HfTaSi$_{2}$C$_{4}$ [P3m1, #156] by DFT (r2SCAN) => lowest q = 0 optical phonon frequency ν$_{opt}$ (minus sign if imaginary) 61.92 cm^-1
GaAl$_{3}$SbAs$_{3}$ [R3m, #160], uniaxial strain ∥ [1-100]: -3.6% by GFN1-xTB (tight binding) => lowest q = 0 optical phonon frequency ν$_{opt}$ (minus sign if imaginary) 18.35 cm^-1
SrCaBeP$_{2}$ [Cmc2$_{1}$, #36] by DFT-PBEsol => lowest q = 0 optical phonon frequency ν$_{opt}$ (minus sign if imaginary) 88.70 cm^-1
Mg$_{3}$HgTe$_{4}$ [P-43m, #215] by WC => lowest q = 0 optical phonon frequency ν$_{opt}$ (minus sign if imaginary) 30.19 cm^-1
AgCl3 [R-3m] by PET-MAD-S 1.6 (machine-learned potential) => lowest q = 0 optical phonon frequency ν$_{opt}$ (minus sign if imaginary) -109.0 cm^-1
ZrGeO4 [I41/amd], +1% biaxial strain in the (001) plane by DFT (r2SCAN) => lowest q = 0 optical phonon frequency ν$_{opt}$ (minus sign if imaginary) 121.8 cm^-1, Tr(κ$_{L}$)/3 at room temperature 13.71 W/m·K, phonon thermal conductivity perpendicular to the c-axis at room temperature 12.54 W/m·K, lattice thermal conductivity in the c direction at room temperature 16.03 W/m·K, mean κ$_{lat}$ of the monoisotopic crystal at room temperature 13.94 W/m·K
Li$_{6}$YLuAs$_{4}$ [C2/m, #12], (100) biaxial strain, ε$_{∥}$ = +3%, ε$_{⊥}$ = 0 by DFT (r2SCAN) => lowest q = 0 optical phonon frequency ν$_{opt}$ (minus sign if imaginary) 73.42 cm^-1
KNaCdSnS$_{4}$ [I-4, #82] by revPBE0+SOC => lowest q = 0 optical phonon frequency ν$_{opt}$ (minus sign if imaginary) 65.02 cm^-1
Ca$_{3}$GeF$_{2}$ [Cmcm, #63] by DFT-PBEsol => lowest q = 0 optical phonon frequency ν$_{opt}$ (minus sign if imaginary) 60.61 cm^-1
ZrNi$_{2}$Si$_{2}$ [I4/mmm, #139], biaxial ε$_{∥}$ = -2.25%, (110) plane by PET-OMat-S (machine-learned potential) => lowest q = 0 optical phonon frequency ν$_{opt}$ (minus sign if imaginary) 150.6 cm^-1
Sr$_{2}$CuZn [R3m, #160] by hybrid DFT (HSE06) => lowest q = 0 optical phonon frequency ν$_{opt}$ (minus sign if imaginary) 64.69 cm^-1
TiPt$_{6}$Pd [P4/mmm, #123], at 15 gigapascals by DFT-PBEsol => lowest q = 0 optical phonon frequency ν$_{opt}$ (minus sign if imaginary) 95.63 cm^-1
TaPd$_{2}$Ni [P4/mmm, #123], biaxial ε$_{∥}$ = -3.6%, (001) plane by HSE03 => lowest q = 0 optical phonon frequency ν$_{opt}$ (minus sign if imaginary) 95.06 cm^-1
WPd$_{2}$ [Immm, #71] by DFT (r2SCAN) => lowest q = 0 optical phonon frequency ν$_{opt}$ (minus sign if imaginary) 116.4 cm^-1
Zn$_{2}$GeSiAs$_{4}$ [I-42m, #121] by DFT-PBEsol => lowest q = 0 optical phonon frequency ν$_{opt}$ (minus sign if imaginary) 70.21 cm^-1, Tr(κ$_{L}$)/3 at room temperature 18.71 W/m·K, phonon thermal conductivity perpendicular to the c-axis at room temperature 20.01 W/m·K, lattice thermal conductivity in the c direction at room temperature 16.12 W/m·K, mean κ$_{lat}$ of the monoisotopic crystal at room temperature 19.43 W/m·K
MgCdZnTeO$_{6}$ [R3, #146] by SevenNet-l3i5 (machine-learned potential) => lowest q = 0 optical phonon frequency ν$_{opt}$ (minus sign if imaginary) 110.3 cm^-1
Y4Au3Li [P4/mmm], +2.4% biaxial strain in the (001) plane by PET-OMat-S (machine-learned potential) => lowest q = 0 optical phonon frequency ν$_{opt}$ (minus sign if imaginary) 31.97 cm^-1
alpha-PbO2-type GeO2 [Pbcn], +4.5% shear strain between [010] and [100] by DFT-PBEsol => lowest q = 0 optical phonon frequency ν$_{opt}$ (minus sign if imaginary) 184.9 cm^-1, mean electronic dielectric constant ε$_{∞}$ 4.600, mean long-wavelength refractive index 2.145; vs expt.: unstrained GeO2 (P42/mnm): electronic permittivity 4.4 (along c); unstrained GeO2 (amorphous): refractive index 1.607 (at 589 nm)
HfTi2Cu3 [P-3m1] by PET-OMat-S (machine-learned potential) => lowest q = 0 optical phonon frequency ν$_{opt}$ (minus sign if imaginary) 70.46 cm^-1
ZrNiCuSi2 [I-4m2] by DFT (r2SCAN) => lowest q = 0 optical phonon frequency ν$_{opt}$ (minus sign if imaginary) 163.3 cm^-1
Cd2Zn4S3Se3 [P3m1] by PET-MAD-S 1.6 (machine-learned potential) => lowest q = 0 optical phonon frequency ν$_{opt}$ (minus sign if imaginary) 25.77 cm^-1
AuGeAs2 [C2/m], at 5 GPa by DFT-PBEsol => lowest q = 0 optical phonon frequency ν$_{opt}$ (minus sign if imaginary) 57.96 cm^-1
Hg$_{3}$ZnSTe$_{3}$ [R3m, #160] by DFT-PBEsol => lowest q = 0 optical phonon frequency ν$_{opt}$ (minus sign if imaginary) 15.12 cm^-1
MgFeF$_{6}$ [R-3, #148], biaxial ε$_{∥}$ = +1.6%, (0001) plane by DFT (r2SCAN) => lowest q = 0 optical phonon frequency ν$_{opt}$ (minus sign if imaginary) -675.1 cm^-1
CaF2-type PtAl$_{2}$, uniaxial strain ∥ [001]: -2.4% by HSE12s => lowest q = 0 optical phonon frequency ν$_{opt}$ (minus sign if imaginary) 238.4 cm^-1
L12 Au$_{3}$Cu by PET-OMAD-S (machine-learned potential) => lowest q = 0 optical phonon frequency ν$_{opt}$ (minus sign if imaginary) 85.45 cm^-1
Rb$_{3}$LaBr$_{6}$ [R-3, #148] by SevenNet-0 (machine-learned potential) => lowest q = 0 optical phonon frequency ν$_{opt}$ (minus sign if imaginary) 29.62 cm^-1
Na2MgZrS4 [P2/m] by DFT (r2SCAN) => lowest q = 0 optical phonon frequency ν$_{opt}$ (minus sign if imaginary) 85.02 cm^-1, mean electronic dielectric constant ε$_{∞}$ 5.465, mean long-wavelength refractive index 2.338
ZrAs2O6F2 [P-3m1] by SevenNet-0+D3(BJ) (machine-learned potential) => lowest q = 0 optical phonon frequency ν$_{opt}$ (minus sign if imaginary) -31.14 cm^-1
NaRuF6 [R-3], -0.5% biaxial strain in the (0001) plane by hybrid DFT (HSE06) (remark: doubtful: it relaxed to a cell whose proportions differ from the given one's by over 8%) => lowest q = 0 optical phonon frequency ν$_{opt}$ (minus sign if imaginary) 29.36 cm^-1
Ba$_{4}$AsSe$_{2}$Cl [P2/m, #10] by PET-MAD-S 1.6+D3(BJ) (machine-learned potential) => lowest q = 0 optical phonon frequency ν$_{opt}$ (minus sign if imaginary) 50.84 cm^-1
In$_{4}$B$_{2}$As$_{3}$Sb$_{3}$ [P3m1, #156], in the unit cell of Ga$_{4}$B$_{2}$As$_{3}$Sb$_{3}$ by PET-OMat-S (machine-learned potential) => lowest q = 0 optical phonon frequency ν$_{opt}$ (minus sign if imaginary) -34.32 cm^-1